[r2SCAN+rVV10] Pb3O4 (space group P21/c): V/N = 18.3 Å³/atom [lab value: Pb3O4 (Pbam): volume 18.17 Å³/atom (140 K, diffraction)]
[MACE-MPA-0 (machine-learned potential)] Al2AsSb (space group P3m1), +0.5% biaxial strain in the (0001) plane: V/N = 26.6 Å³/atom
[GGA-PBEsol] ZrPd2Au (space group I4/mmm), at 20 GPa: V/N = 15.0 Å³/atom
[LAK] Li2TlPO4 (space group I-42m): V/N = 12.7 Å³/atom